Computed values

PET-OMat-S (machine-learned potential) run on ordered In0.5Al0.5N [P3m1] finished: mean atomic volume = 13.3 Å^3/atom
TPSS run on MgLaIrGe2 [I-4m2] finished: mean atomic volume = 19.7 Å^3/atom
BEEF-vdW run on LaPd [Pnma] finished: mean atomic volume = 26.4 Å^3/atom
GGA-PBEsol run on FeAs [I4_1md] finished: mean atomic volume = 13.6 Å^3/atom; vs experiment: FeAs (Pnma): volume 13.81 Å³/atom (diffraction)